DFT results

Crystal	Space group	Functional	Volume per atom [Å^3/atom]	measured
C8H8O5	P-1	r²SCAN+rVV10	9.2	volume 9.77 Å³/atom (100 K, diffraction)
Rh7In3	C2/m	r²SCAN	15.4	-
Fe2AlB2	Cmmm	r²SCAN	9.1	volume 9.28 Å³/atom (diffraction)
TaNiRhZn	I-4m2	r²SCAN	13.7	-
C9H18O5	P2_1	r²SCAN+rVV10	7.2	-
FeCo5Al6	Cmmm	r²SCAN	11.3	-
Sr2Al3Ge	Pmm2	r²SCAN	26.9	-
Ca2Ag4In3	P-3m1	r²SCAN	22.1	-
BaCaNb4O12	P4/mmm	r²SCAN	13.8	-
La2YGaC	P4/mmm	r²SCAN	26.4	-
CaY2InO	P4/mmm	r²SCAN	21.9	-
C28H24Cd2N6O12	P-1	r²SCAN+rVV10	9.6	-
C8H15FN6O4S	P-1	r²SCAN+rVV10	9.2	-
Rh4InSn6	I-42m	r²SCAN	21.1	-
Sc9Hf2Zr	P4/mmm	r²SCAN	24.1	-
C8H10N14O4	P-1	r²SCAN+rVV10	9.5	volume 9.96 Å³/atom (150 K, diffraction)
YRuSb2	P4/nmm	r²SCAN	23.0	-
GdSc2Se4	P2/m	r²SCAN+rVV10	24.4	-
Sc7BBr12	R-3	r²SCAN+rVV10	25.1	-
Tl2BaPbCl6	P2_1/c	r²SCAN+rVV10	32.2	-
Rb2NbOF5	I4mm	r²SCAN	18.8	-
Mg6RhSn2	P-62m	r²SCAN	20.9	-
C16H12Cl2O3	Cc	r²SCAN+rVV10	10.2	-
MgSn3Cl8	C222	r²SCAN+rVV10	29.8	-
Li2PaF7	C2/c	r²SCAN	11.8	-
Na4U3NpN8	R-3m	r²SCAN	15.0	-
SrAt2·2H2O	C2/c	r²SCAN	18.5	-
Ra3MnN3	P6_3/m	r²SCAN+rVV10	24.3	-
HfTiCSe	P-3m1	r²SCAN	14.7	-
MoPt9In2	P4/mmm	r²SCAN	15.9	-
neptunium trioxide (NpO3)	I4/mcm	r²SCAN	17.9	-
AgCuNi2F8	Cmmm	r²SCAN+U	12.0	-